Ba₂HfOS₃ (Immm) was studied in DFT-PBEsol, where its atomic volume equals 23.6 Å^3/atom.
In₂Ga₃As₅ (Imm2) was studied in DFT-r2SCAN, where its atomic volume equals 24.9 Å^3/atom.
Within DFT-PBEsol, MnFe₃PdPt₅ (Pmm2) (remark: not the ground state) is found to have an atomic volume of 13.9 Å^3/atom.
Within DFT-PBEsol, Pb₃AsO₄F₃ (P1) is found to have an atomic volume of 18.7 Å^3/atom.
Within DFT-r2SCAN, Cs₄Li₃AgTi₂Te₈ (C2) (-1% biaxial strain parallel to (001)) is found to have an atomic volume of 36.7 Å^3/atom.
Within DFT-HSE06, SrPbCuO₂F₂ (Cmcm) is found to have an atomic volume of 14.9 Å^3/atom.
Within DFT-PBEsol, TiMnPdCd (Pmmm) (-1.5% biaxial strain parallel to (010)) (remark: doubtful) is found to have an atomic volume of 14.9 Å^3/atom.
Within MEAM (force field), Mn14CrCo (P4/mmm) is found to have an atomic volume of 12.4 Å^3/atom.
Y2ScBN4 (I-4m2) was studied in DFT-PBEsol, where its atomic volume equals 12.1 Å^3/atom.
Within PET-OMat-S (machine-learned potential), BaAu₂Bi₂ (P2₁/m) is found to have an atomic volume of 29.8 Å^3/atom.
Within rev-vdW-DF2, PdGeS₂Se (C2/m) (+0.75% biaxial strain parallel to (010)) is found to have an atomic volume of 22.8 Å^3/atom.
HfZrSbAs (P3m1) was studied in mBEEF, where its atomic volume equals 21.4 Å^3/atom.
Within DFT-r2SCAN, PbNi₂Cl₆ (P-31m) is found to have an atomic volume of 23.4 Å^3/atom.
SrPb₂Hf₃O₉ (Cmmm) was studied in DFT-HSE06, where its atomic volume equals 13.9 Å^3/atom.
Ga₂AlN₃ (P3m1) (-1% biaxial strain parallel to (0001)) was studied in DFT-r2SCAN, where its atomic volume equals 10.9 Å^3/atom.
TaW2B4 (Immm) was studied in rSCAN, where its atomic volume equals 9.8 Å^3/atom.
Sc₂O (P-3m1) was studied in BLYP, where its atomic volume equals 16.2 Å^3/atom.
In the lab, WO3 (P21/c) at ambient pressure shows a volume of 13.22 Å³/atom (diffraction). Within DFT-HSE06, WO3 (Pm-3m) (at 20 GPa) is found to have an atomic volume of 12.8 Å^3/atom.
HgZnSSe (R3m) (-3% biaxial strain parallel to (0001)) was studied in DFT-PBEsol, where its atomic volume equals 22.9 Å^3/atom.
Within r2SCAN+SOC, Hf₂Cu₂GeSiSb₂ (P-4m2) is found to have an atomic volume of 18.3 Å^3/atom.
Within DFT-PBEsol, Rb2Na3Br5 (C2/m) (-1% uniaxial strain along [001]) is found to have an atomic volume of 31.8 Å^3/atom.
Within DFT-PBEsol, LaMo2Si2C (P4/mmm) is found to have an atomic volume of 16.0 Å^3/atom.
Experiment gives SrTiO3 (Pm-3m) a volume of 11.85 Å³/atom (diffraction). Within SevenNet-l3i5+D3(BJ) (machine-learned potential), strontium titanate (SrTiO₃) (R3m) is found to have an atomic volume of 12.0 Å^3/atom.
Sr2Pd3ZnGe4 (P-4m2) (-1% uniaxial strain along [001]) was studied in r2SCAN+SOC, where its atomic volume equals 19.8 Å^3/atom.
Experimentally, CuSbS2 (Pnma) has a volume of 20.70 Å³/atom (diffraction). chalcostibite CuSbS2 (Pnma) was studied in DFT-PBEsol, where its atomic volume equals 20.0 Å^3/atom.
Within DFT-HSE06, BaZnPbGa₂ (Imm2) is found to have an atomic volume of 25.3 Å^3/atom.
In the lab, unstrained Ag2ZnSiO4 (Pc) shows a volume of 12.98 Å³/atom (diffraction). Within DFT-PBEsol, Ag2ZnSiO4 (Pc) (+1.6% biaxial strain in the (001) plane) is found to have an atomic volume of 12.9 Å^3/atom.
La₄YZr₃Bi₂Sb₂ (C2) was studied in PET-OMat-S (machine-learned potential), where its atomic volume equals 29.6 Å^3/atom.
CoPtNi₄ (C2/m) was studied in DFT-PBEsol, where its atomic volume equals 11.3 Å^3/atom.
Within DFT (LDA), Li₂TeCl₆ (P-31c) is found to have an atomic volume of 21.0 Å^3/atom.
In experiments on MnB (Pnma) at ambient pressure, the volume is 8.58 Å³/atom (diffraction). Within DFT-PBEsol, manganese monoboride (MnB) (I4₁/amd) (under 10 GPa pressure) is found to have an atomic volume of 7.7 Å^3/atom.
Within PET-OMAD-S (machine-learned potential), Nb₂Mo₅ (C2/m) (+3% biaxial strain parallel to (001)) is found to have an atomic volume of 16.4 Å^3/atom.